Computed values

Task: estimate the LDA result for LaNi2 [No. 227] (at the lattice parameters of ZrNi2).
Answer: total magnetic moment per atom 0.00 Bohr magnetons per atom

Q: What does PBEsol give for α-Zn3P2 [No. 137] (+3% (100) biaxial strain)?
A: The atomic volume is 18.7 Å3/atom.
Measurements on unstrained Zn3P2 (P42/nmc) find a volume of 18.59 Å³/atom (diffraction).

Q: What does MACE-MPA-0 (machine-learned potential) give for Ca3In2As4 [Pnnm]?
A: The atomic volume is 26.6 Å3/atom.

Task: estimate the PBEsol result for ordered W0.5Mo0.5N [No. 156].
Answer: mean density of states in a window of roughly ±0.2 eV centred on EF 0.645 states/eV per atom

Q: What does LDA give for Mn2AlB2 MAB phase (AFM stacking of FM (100) layers)?
A: The mean density of states in a window of roughly ±0.4 eV centred on EF is 0.632 states/eV per atom, the spin polarization P close to the Fermi level is 7.84 % and the maximum local spin moment is 0.216 μB.
As measured, Mn2AlB2 (Cmmm) has an ordered moment of 0.71 μB (for Mn, 1.6 K, neutron powder diffraction).

Task: estimate the PBE result for ordered Ba0.5Sr0.5HfO3 [No. 225] (-1.2% (001) biaxial strain).
Answer: E(ε) − E(0) 5.285 meV/atom and mean biaxial stress (tension positive) -4.757 GPa

Task: estimate the PBEsol result for La2Si2O7 [Cmc21] (on the lattice of La2Ti2O7).
Answer: ⟨dNN⟩ 1.865 Å and mean radius of the first coordination shell around the silicon site 1.883 Å

Q: What does MACE-MPA-0 (machine-learned potential) give for KLaRu2O6 [No. 121] (remark: without LO-TO splitting)?
A: The ω_max(Γ) is 578 cm^-1.

Q: What does r2SCAN give for ordered CdS0.25Se0.5Te0.25 [No. 156] (+1.5% (0001) biaxial strain, out-of-plane dimension fixed)?
A: The calculated minimum direct energy gap is 0.471 eV.

Task: estimate the PBE+U result for EuCu4Ga8 [No. 69].
Answer: ΔEf -0.20 eV atom⁻¹

Q: What does r2SCAN give for ordered PbHf0.5Ti0.5O3 [No. 107] (+2% (100) biaxial strain)?
A: The unit-cell edge length c is 8.399 Å, the crystallographic density Dx is 8.975 g cm⁻³, the ⟨dNN⟩ is 2.060 Å, the minimum first-shell distance around Hf is 1.936 Å, the maximum distance from Hf to its first-shell neighbors is 2.386 Å and the out-of-plane strain ε⊥ for the (100) orientation is -1.278 %.

Task: estimate the SevenNet-l3i5 (machine-learned potential) result for ordered AlAs0.5Sb0.5 [No. 156].
Answer: ΔEf -0.30 eV atom⁻¹